Crystal; Symmetry; Case; experiment; Functional; Result
orthorhombic Au2BrCl; #35; -; -; r²SCAN+rVV10; "density 8.13 g/cm³; cohesive energy 2.80 eV/atom"
tetragonal BaCdSb2; #139; no spin; -; r2SCAN; volume 32.5 Å³/atom
Cs5MnO4; P-1; -; -; r2SCAN; volume 27.2 Å³/atom
orthorhombic LCO; #59; -; LiCoO2 (R-3m): formation enthalpy = -679.6 kJ/mol (powder, 300 K); r2SCAN; formation energy -1.67 eV/atom
NiPdCl4; P21/m; -; -; r²SCAN+U+rVV10; volume 20.9 Å³/atom
tetragonal Mn2O6W; #136; -; -; r²SCAN+rVV10; formation energy -2.23 eV/atom
rhombohedral FeLaNiO6Sr; #146; -; -; r²SCAN+U; computed band gap 0.00 eV
tetragonal CrF6Sr2; #139; -; -; r²SCAN+U; density 4.49 g/cm³